| Formula | Symmetry | Case | experiment | Method | Remark | Theoretical band gap [eV] |
|---|---|---|---|---|---|---|
| AmOCl | P4/nmm | +2.25% uniaxial strain along [110] | - | HSE | doubtful | 2.3 |
| Re₂AlGaSi₂ | #51 | - | - | HSEsol | - | 1.0 |
| MgPb₃TeS₂Se | #1 | P = 1 GPa | - | vdW-DF-cx | - | 0.6 |
| MgCrSi₄O₁₀ | #130 | - | - | HSE | - | 4.4 |
| C₆H₃I₂NSe₃ | #2 | ε = +3% along [010], all other strain components zero | - | HSE06+D3 | doubtful: the step to a band edge, which was taken from another method's bands, may not hold here | 1.0 |
| C₁₀H₄O₂S₄ | #2 | - | - | HSE06+D3 | - | 2.0 |
| TiMnIrNi | P42/mmc | on the lattice of TiMnIrRu | - | r2SCAN+rVV10 | - | 0.0 |
| xenon (Xe) | #229 | P = 1.5 GPa | Xe (Fm-3m) at ambient pressure: band gap = 9.3 eV (6 K, Wannier fit to the exciton series in reflectivity) | HSE06+D3 | - | 7.5 |
| sulfur (S) | #154 | uniaxial strain ε = +1% along [0001] | unstrained S (native sulfur, Fddd): band gap = 2.6 eV (approximate) | HSE06+D3 | - | 3.3 |
| InTe2 | Pa-3 | - | - | rVV10 | - | 0.0 |
| YCr₂Ge₂ | #139 | - | - | mBEEF | - | 0.0 |
| Mo₃Cu | #223 | fixed Mo₃Pt cell | - | WC | - | 0.0 |
| Cd₂Zn₃Se₅ | #119 | biaxial ε∥ = +1.2%, (001) plane | - | HSE | - | 1.8 |
| Ga₄AlAs₃Sb₂ | #44 | P = 2 GPa | - | GGA-PBEsol | - | 0.3 |
| Mg3InHf4Co6 | Pm | - | - | vdW-DF2 | - | 0.0 |
| BeCu2ZrS4 | Fmm2 | - | - | B1WC | - | 2.3 |
| KTlO | #12 | ε = +1.6% along [100], all other strain components zero | - | GW (G0W0@HSE06) | - | 2.4 |
| C₅H₄N₂O₃Se₂ | #2 | P = 3 GPa | - | r2SCAN+D3(BJ) | - | 2.0 |
| copper selenophosphate (Cu₃PSe₄) | #31 | - | band gap = 1.35 eV (optical band gap) | AM05 | - | 0.0 |
| CO2 phase III | Cmce | at 6 GPa | - | DSH | - | 11.4 |
| arsenic triselenide (As₂Se₃) | #12 | - | As2Se3 (phase not stated): optical gap = 1.78 eV (single crystal, 298 K, photon energy where absorption coefficient is 100 cm-1) | HSE06+D3 | - | 1.1 |
| Ce₂CN₂O₂ | #164 | fixed Sm₂CN₂O₂ cell | - | HSE | doubtful | 2.5 |
| Ga₈Te₃Se₅ | #156 | biaxial ε∥ = +1.5%, (0001) plane | - | rev-vdW-DF2 | doubtful: the gap is so narrow that the bands may be crossed or inverted | 0.1 |
| Mo₃Se₂Te₄ | #187 | - | - | HSE | - | 0.6 |
| BaCaSnO₄ | #36 | - | - | GGA-PBEsol | - | 2.6 |
| C₈H₄Cl₂N₂ | #15 | P = 2 GPa | - | HSE06+D3(BJ) | - | 3.1 |
| Rh₂AuGe | #225 | fixed Rh₂CuGe cell | - | HSE | - | 0.0 |
| Ta5Mn4Ni | P4/mmm | +1% biaxial strain in the (001) plane | - | HSE | - | 0.0 |
| yttrium disilicate (Y₂Si₂O₇) | #11 | +1% biaxial strain in (010), no Poisson relaxation | - | HSE | - | 7.0 |
| TaCo2 | Fd-3m | at 3 GPa | - | HISS | - | 0.0 |
| zinc aluminum selenide (ZnAl₂Se₄) | #166 | +3% biaxial strain in (0001), no Poisson relaxation | unstrained ZnAl2Se4 (I-4): band gap = 3.68 eV (single crystal, 10 K, direct, from A exciton series limit, E\|\|c, excitonic reflection spectra) | HSE06+D3 | - | 1.7 |
| ZnIn₃AsSe₄ | #1 | P1 ordering, 39% unlike pairs | - | GW (G0W0@r2SCAN) | - | 1.6 |